In2O3 (space group C2/m), -3% biaxial strain in the (001) plane | GGA-PBEsol | E(ε) − E(0): 20.91 meV atom⁻¹ | average in-plane normal stress (+ tensile, − compressive): -9.218 GPa
hexagonal La2O3 (space group P-3m1), +2% uniaxial strain along [11-20], other dimensions held | GGA-PBEsol | E(ε) − E(0): 3.854 meV atom⁻¹ | σ (uniaxial, tension positive): 4.087 GPa
W2RuPt2Si4 (space group P3m1) | GGA-PBEsol | C33: 293.5 GPa | C44: 46.75 GPa | ν_H: 0.384 | polycrystalline longitudinal sound velocity: 4.954 km/s | polycrystalline transverse sound velocity: 2.152 km/s | Θ_D (elastic): 285.6 K
Nb2W3Sn (space group Cmmm) | PET-OMat-S (machine-learned potential) | Hill-averaged shear modulus G_H: 62.87 GPa | E_Hill: 171.3 GPa | ν_H: 0.362 | polycrystalline longitudinal sound velocity: 4.647 km/s | polycrystalline transverse sound velocity: 2.158 km/s | Θ_D (elastic): 278.4 K
SrO2 (space group Pnma), +1% biaxial strain in the (010) plane | GGA-PBEsol | longest Sr bond length in the first coordination shell: 2.541 Å | perpendicular strain ε_⊥ along the (010) normal: -0.386 %
Ti5VAlC3 (space group R3m), +1% uniaxial strain along [0001] | GGA-PBEsol | computed band gap: 0.00 eV
ZrSe3 (space group Cmcm), -2% biaxial strain in the (010) plane | rev-vdW-DF2 | V/N: 23.2 Å^3/atom [experiment: unstrained ZrSe3 (P21/m): volume 23.74 Å³/atom (diffraction)]
MgPbSnS3 (space group P3m1) | GGA-PBEsol | formation energy from the elements: -0.78 eV/atom
LaScO3 (space group P2/c), on the lattice of LaLuO3 | GGA-PBEsol | average electron effective mass: 1.54 mₑ
Zr2FeGaC (space group P4/mmm) | r2SCAN meta-GGA (remark: not the ground state) | density of states N(E) averaged over approximately E_F ± 0.2 eV: 0.387 states/eV per atom | spin polarization around the Fermi energy: 12.48 % | maximum atom-resolved spin moment: 2.392 μ_B
AgCoS2 (space group P63/mmc) | PBEsol+DMFT | maximum dynamically screened moment of a d shell in the paramagnetic state: 0.046 μ_B | largest instantaneous d-shell moment m_inst: 1.256 μ_B
Fe2Co3Sn (space group P-3m1) | GGA-PBEsol | density: 9.210 g cm⁻³ | mean nearest-neighbour distance: 2.426 Å | unit-cell parameter a: 4.086 Å | c-axis length: 10.16 Å | Sn-site bond length averaged over the 8 nearest neighbours: 2.548 Å